Task: estimate the DFT (PBEsol) result for CuVOTe (P4/nmm) (-0.5% biaxial strain parallel to (001)).
Answer: mean atomic volume 15.1 Å³ per atom

Task: estimate the DFT (r2SCAN) result for Ag2CuSn (Pmn2_1).
Answer: mean atomic volume 17.3 Å³ per atom

Q: What does PET-OMat-S (machine-learned potential) give for CaIn2Si2 (P4mm)?
A: The mean atomic volume is 28.5 Å³ per atom.

Q: What does DFT (r2SCAN) give for Co4GeSi3 (R3) (+1% biaxial strain parallel to (0001))?
A: The mean atomic volume is 11.0 Å³ per atom.

Q: What does DFT (PBEsol) give for rock-salt BaS (Fm-3m)?
A: The mean atomic volume is 31.9 Å³ per atom.
Experimentally, BaS (Fm-3m) has a volume of 32.58 Å³/atom (diffraction).

Task: estimate the DFT (PBE) result for Pb3ZrTi2O9 (Pmm2) (+0.8% biaxial strain parallel to (001)).
Answer: mean atomic volume 14.3 Å³ per atom

Task: estimate the optB88-vdW result for monoclinic NbTe2 (C2/m) (-0.8% biaxial strain in the (001) plane).
Answer: mean atomic volume 27.8 Å³ per atom
When unstrained NbTe2 (C2/m) is measured, the volume is 26.20 Å³/atom (diffraction).

Q: What does DFT (r2SCAN) give for NaFeBr4 (P4/mmm)?
A: The mean atomic volume is 34.9 Å³ per atom.